- monoclinic Ta4Mn5CoAl2 [C2/m], double counting: fixed, kelvin: 600: r²SCAN+DMFT at 600 K with a fixed double counting magnetic-ion PDOS normalized to the total DOS at the poorer DMFT gap edge (0 when the gap is absent or determined by a wide band) 0.00 %
- Ca2OSe [P-1]: r²SCAN density 3.55 g/cm³, decomposition energy ΔE_d (compound minus competing phases) 89 meV per atom, atomisation energy per atom 5.07 eV/atom
- Cu4Bi2O [Cmcm]: r²SCAN+rVV10 magnetic moment per atom 0.0 μB/atom
- orthorhombic Ti2GaSi [Pmma]: r²SCAN calculated bandgap energy 0.0 eV
- orthorhombic YAu3S3 [Pbcm]: r²SCAN+rVV10 volume per atom 24 A^3/atom
- tetragonal Cr2OsO6 [P4_2/mnm]: r²SCAN density 7.15 g/cm³, decomposition energy ΔE_d (compound minus competing phases) -34 meV per atom, atomisation energy per atom 5.45 eV/atom
- Cu2HfRuS5 [C2]: r²SCAN+rVV10 formation energy -0.8 eV/atom
- hexagonal MgCoS2 [P6_3/mmc]: r²SCAN+rVV10 formation energy -0.8 eV/atom
- tetragonal Ba2Nb5O9 [P4/mmm], (101) surface plane: r²SCAN specific surface energy 1.5 J/m^2
- PdCrSe3 [P-31m]: r²SCAN+rVV10 density 6.68 g/cm³, decomposition energy ΔE_d (compound minus competing phases) 49 meV per atom, atomisation energy per atom 3.80 eV/atom, total DOS at the Fermi energy 0.33 per eV per atom
- orthorhombic MoO2 (molybdenum dioxide) [Pbcn]: r²SCAN+U volume per atom 12 A^3/atom; vs expt.: MoO2 (P21/c): volume 10.83 Å³/atom (diffraction)
- monoclinic La3Rh2Ge4 [C2/m]: r²SCAN K_0 89 GPa
- orthorhombic Ca2CoFe2N3 [Immm]: r²SCAN magnetic moment per atom 0.0 μB/atom
- SbO(AsO4) [P212121]: HSE calculated minimum direct band gap 3.99 eV
- triclinic PdTe6O13 [P-1], NM calculation: HSE06+D3 volume per atom 14 A^3/atom
- β-silicon nitride [P6_3/m]: derived from r²SCAN and from AFQMC on cohesion (with the RPA's size correction) E_coh/V (AFQMC) 0.585 eV/Å³